DFT results

According to PW91, TiV3O8 in Pmm2 has a theoretical band gap of 0.00 eV. According to r2SCAN+D3(BJ), cubic La2O3 in Ia-3 has a volume of 18.3 Å³/atom. As measured, it has a volume of 18.62 Å³/atom (diffraction). According to PBEsol, monoclinic Co₃MgO₄ in P2/m, #10 (uniaxially strained by -3.6% along [010], zero transverse strain) has a density of states within about 0.4 eV of the Fermi level of 0.669 states/eV per atom, a largest spin moment on one atom of 2.324 μB, an energy relative to the unstrained cell of 11.12 meV/atom and a uniaxial stress, positive in tension of -11.77 GPa. At the PBE level, ScInN2 in P3m1 (+3.6% biaxial strain in the (0001) plane) (remark: doubtful) shows a static permittivity of 15.5.